* Ge (germanium): PBEsol Poisson's ratio (Hill average) 0.213, Vickers hardness (empirical estimate) 7.246 GPa, longitudinal speed of sound in a polycrystal 4.988 km/s, transverse speed of sound in a polycrystal 3.013 km/s, elastic Debye temperature 349.6 K [measured: Poisson's ratio 0.28, microindentation hardness 7.644 GPa, longitudinal speed of sound 5.41 km/s, transverse speed of sound 3.1 km/s (293 K), Debye temperature 374 K (pure)]
* tetragonal BaCuSn3 (I4mm): PBEsol lowest optical phonon at the zone centre (negative if imaginary) 66.61 cm⁻¹
* orthorhombic PbCu2O3 (Cmmm): LDA (remark: doubtful: it includes the strain energy of another functional's geometry) energy of formation -0.83 eV per atom
* Sc2VZn (P4/mmm): r2SCAN (remark: not the ground state; doubtful) density of states within about 0.2 eV of the Fermi level 1.036 states/eV per atom, mean Fermi velocity 2.596 10⁵ m/s
* trigonal HfW2O8 (hafnium tungstate) (P-3m1), +1.6% biaxial strain in the (0001) plane, other dimensions held: HSE06+D3 theoretical band gap 5.24 eV
* alpha-tungsten trioxide (P4/ncc), -2% biaxial strain in the (001) plane: HSE06 volume 13.3 Å³ per atom [measured: unstrained WO3 (P4/ncc): volume 13.74 Å³/atom (diffraction)]
* tetragonal MgYZn2Al (I-4m2): r2SCAN volume 19.5 Å³ per atom
* monoclinic Si3C (C2/m), -0.75% biaxial strain in the (001) plane: optB86b-vdW density of states within about 0.2 eV of the Fermi level 0.255 states/eV per atom
* trigonal CaIrPtO6 (P312): HSE06 largest spin moment on one atom 1.286 μB
* rhombohedral CsLuSSe (R3m): PBEsol elastic constant C33 93.24 GPa, elastic constant C44 23.13 GPa, Poisson's ratio (Hill average) 0.255, longitudinal speed of sound in a polycrystal 3.557 km/s, transverse speed of sound in a polycrystal 2.041 km/s, elastic Debye temperature 221.1 K
* rhombohedral TiNbC (R3m): HISS+SOC theoretical band gap 0.00 eV
* Hf4Si3Ge (Pmm2): r2SCAN lowest optical phonon at the zone centre (negative if imaginary) 78.63 cm⁻¹